DFT results

DFT-r2SCAN run on Ag2MgSnSe4 in I-4 finished: bulk modulus = 49 GPa
r2SCAN+rVV10 run on cubic YMg3Pd4GeSb3 in P-43m finished: bulk modulus = 94 GPa
DFT-r2SCAN run on cubic ordered Hf0.5Zr0.5Ru in Fm-3m finished: bulk modulus = 202 GPa
DFT-r2SCAN run on hexagonal FePd3 in P6_3/mmc finished: bulk modulus = 187 GPa [experiment: FePd3 (atomically ordered cubic (Cu3Au type), Pm-3m): bulk modulus 188 GPa (single crystal, high-pressure single-crystal neutron diffraction)]
DFT-r2SCAN run on tetragonal TaCu3 in P4/mmm finished: bulk modulus = 179 GPa
DFT-r2SCAN run on MgIr3O8 in Cmmm finished: bulk modulus = 239 GPa
DFT-r2SCAN run on tetragonal Sr2BeSi2O7 in P-42_1m finished: bulk modulus = 113 GPa
r2SCAN+rVV10 run on trigonal HgGeTe in P3m1 finished: bulk modulus = 24 GPa
r2SCAN+rVV10 run on ZnInAsTe in R3m finished: bulk modulus = 56 GPa
r2SCAN+rVV10 run on thiospinel CoRh2S4 in Fd-3m finished: bulk modulus = 108 GPa
r2SCAN+rVV10 run on AlSi4C4N in Pmc21 finished: bulk modulus = 226 GPa
DFT-r2SCAN run on rhombohedral Nb2Co3Sn2 in R3m finished: bulk modulus = 174 GPa